Simulation summary

At the r²SCAN level, ScV$_2$Pd$_9$ (P4/mmm) shows a volume of 14.9 Å3/atom. At the r²SCAN level, Fe$_3$Ir (Fm$\bar{3}$m) shows a volume of 12.7 Å3/atom. According to r²SCAN+rVV10, Ca$_2$EuBi$_2$ (P$\bar{3}$m1) has a volume of 36.5 Å3/atom. At the r²SCAN+rVV10 level, (NH$_4$)$_2$S$_2$O$_5$ (Pnma) shows a volume of 9.1 Å3/atom. Measurements on (NH4)2S2O5 (Pnma) find a volume of 9.61 Å³/atom (diffraction). At the r²SCAN+U level, copper(II) metavanadate (CuV$_2$O$_6$) (C2/c) shows a volume of 13.1 Å3/atom. At the r²SCAN level, Ba$_2$NbMoN$_5$ (Cmc2$_1$) shows a volume of 16.8 Å3/atom. According to r²SCAN+rVV10, K$_6$SI$_2$Cl$_2$ (C2/m) has a volume of 39.9 Å3/atom. At the r²SCAN level, Cs2Mo2O5(HAsO4)2·H2O (P-1) shows a volume of 15.0 Å3/atom. According to r²SCAN+rVV10, C$_5$H$_{12}$Cl$_2$N$_4$OZn (P$\bar{1}$) has a volume of 10.2 Å3/atom. Experimentally, it has a volume of 11.14 Å³/atom (100 K, diffraction). At the r²SCAN+rVV10 level, NaCd$_2$InTe$_4$ (I$\bar{4}$2m) shows a volume of 36.0 Å3/atom. At the r²SCAN+rVV10 level, C$_5$H$_5$ClCuN$_2$O$_3$ (C2/c) shows a volume of 10.4 Å3/atom. In experiments on C5H5ClCuN2O3 (C2/c), the volume is 11.11 Å³/atom (293 K, diffraction). At the r²SCAN level, NiSbTe (P21/c) shows a volume of 22.0 Å3/atom. At the r²SCAN level, SrCaLa$_2$Rh (P4/mmm) shows a volume of 37.9 Å3/atom. According to r²SCAN+rVV10, Bi3AuSe2 (P-3m1) has a volume of 27.8 Å3/atom. At the r²SCAN level, MgHfRh2Ga2 (#164) shows a volume of 16.0 Å3/atom. According to r²SCAN, K$_6$BiF$_{12}$ (R$\bar{3}$) has a volume of 21.0 Å3/atom.